| formula | symmetry | experimental value | theory | volume [A^3/atom] |
|---|---|---|---|---|
| orthorhombic As₂O₅ | - | volume 12.07 Å³/atom (diffraction) | RPBE | 13.2 |
| cubic La2O3 | Ia-3 | volume 18.62 Å³/atom (diffraction) | r2SCAN+rVV10 | 18.2 |
| β-Bi₂Mo₂O₉ | - | volume 14.81 Å³/atom (diffraction) | vdW-DF3-opt2 | 14.8 |
| K3Ta2AsSe11 | Cc | volume 27.78 Å³/atom (diffraction) | DFT-PBE | 30.1 |
| β-Ge₃N₄ | - | - | RPBE | 13.0 |
| CuSO4·5H2O | P-1 | volume 8.55 Å³/atom (295 K, diffraction) | revPBE+D3 | 8.7 |
| antimonselite (Sb₂Se₃) | - | volume 26.92 Å³/atom (diffraction) | DFT-PBEsol | 26.6 |
| CsGdZnTe₃ | Cmcm, orthorhombic | volume 35.98 Å³/atom (153 K, diffraction) | DFT-r2SCAN | 37.5 |
| alpha-PdSn₂ | - | volume 21.37 Å³/atom (diffraction) | r2SCANh | 21.6 |
| ilmenite-type MgSiO₃ | - | volume 8.75 Å³/atom (diffraction) | DFT-r2SCAN | 8.7 |
| Ni3Sn-type Mg₀.₇₅Cd₀.₂₅ | - | - | r2SCAN0 | 21.4 |
| BaFe₂Se₃ | Pnma, orthorhombic | volume 25.21 Å³/atom (300 K, diffraction) | DFT-PBE | 25.2 |
| CrB-type YSi | - | - | vdW-DF3-opt2 | 21.4 |
| ScSI | Pmmn, orthorhombic | - | DFT-r2SCAN | 31.1 |
| BaSn₂S₅ | Pccn, orthorhombic | volume 25.21 Å³/atom (293 K, diffraction) | DFT-r2SCAN | 26.2 |
| orthorhombic ZnGeN₂ | Pna2₁, orthorhombic | volume 11.40 Å³/atom (diffraction) | DFT-r2SCAN | 11.3 |